1. NiO4W (space group P2/c): r2SCAN+U (remark: without LO-TO splitting) maximum zone-center phonon frequency (no LO-TO splitting) 893 cm⁻¹; vs measured: highest zone-centre phonon = 887 cm⁻¹ (powder, Raman scattering)
2. Au2La (space group P6/mmm): DFT-r2SCAN energy of the highest-frequency phonon mode 19 meV
3. O2Sr (space group C2/c): DFT-r2SCAN mean on-site interatomic force constant (IFC) for Sr 132 N/m, mean on-site interatomic force constant (IFC) for O 176 N/m
4. Ag2CdGa2S8Zn3 (space group P1): DFT-r2SCAN peak electromechanical coupling k² of the shear thickness mode 1.9 %, highest transverse thin-film piezoelectric coefficient e31,f 0.29 C/m², highest figure of merit for piezoelectric energy harvesting 1.0 GPa